Q: What does MEAM (force field) give for 2H-SiC ((11-20) in-plane biaxial strain of +1.6%, no out-of-plane cell relaxation)?
A: The E_strain is 9.201 meV/atom and the average in-plane stress (σxx + σyy)/2 (tensile > 0) is 8.618 GPa.

Q: What does LDA (VWN) give for half-Heusler LiZnP (pressure: 12 GPa)?
A: The orientationally averaged effective hole mass (harmonic average) is 0.223 mₑ.

Task: estimate the PW91 result for SnSi3 [P-4m2].
Answer: enthalpy of formation 0.12 eV/atom

Q: What does PBEsol give for B2NP [Pmc21, #26]?
A: The polycrystalline longitudinal sound velocity is 12.77 km/s, the vt (polycrystal) is 8.213 km/s and the θD^el is 1311 K.

Task: estimate the PBEsol result for SrGaSnH [P3m1, #156] (under uniaxial strain of +3% in the [0001] direction).
Answer: vt (polycrystal) 2.433 km/s and θD^el 286.4 K

Q: What does PBEsol give for antifluorite K2Te?
A: The νH is 0.292, the polycrystalline longitudinal sound velocity is 3.022 km/s, the vt (polycrystal) is 1.639 km/s and the θD^el is 154.3 K.

Task: estimate the SCAN result for TaN [P63/mmc].
Answer: average DOS within approximately ±0.2 eV of the Fermi level 0.150 states/eV per atom and average Fermi velocity 4.362 10⁵ m/s

Q: What does PBEsol give for Ti2HfC2N [I4mm, #107]?
A: The resistivity ρ at 300 K is 19.4 micro-ohm cm.

Q: What does r²SCAN give for TiPt2Al [P4mm]?
A: The V/N is 15.7 Å^3/atom.

In the lab, unstrained BP (F-43m) shows a volume of 11.68 Å³/atom (diffraction).
Q: What does GFN1-xTB (tight binding) give for zinc-blende BP (under uniaxial strain of -2% in the [111] direction)?
A: The V/N is 11.8 Å^3/atom.

Task: estimate the GLLB-SC result for Ca2ZnN2 [I4/mmm, #139] ((001) in-plane biaxial strain of -0.8%).
Answer: conduction-band effective mass 1.35 mₑ

Q: What does r²SCAN+SOC give for TiWRuAg [P4mm, #99]?
A: The V/N is 15.9 Å^3/atom.

Task: estimate the PBEsol result for LaCd2Ge2 [P-3m1].
Answer: density 7.006 g/cm^3, mean nearest-neighbour distance 2.778 Å, cell parameter a 4.448 Å, c-axis lattice parameter 7.039 Å and average distance from the Cd site to its 4 nearest neighbors 2.730 Å

Q: What does PBEsol give for TiP-type ZrAs [P63/mmc] (at 4 GPa)?
A: The average DOS within approximately ±0.2 eV of the Fermi level is 0.286 states/eV per atom.

Q: What does r²SCAN give for NbW [Pm-3m, #221] (1:1 superlattice)?
A: The V/N is 16.8 Å^3/atom.

Experiment gives CdSe (P63mc) a density of 5.74 g/cm³ (300 K) and a = 4.3, c = 7.011 Å (hexagonal, 297 K).
Q: What does PBEsol give for wurtzite CdSe [P63mc, #186]?
A: The density is 5.624 g/cm^3, the mean nearest-neighbour distance is 2.636 Å, the cell parameter a is 4.308 Å, the c-axis lattice parameter is 7.031 Å and the average distance from the Cd site to its 4 nearest neighbors is 2.638 Å.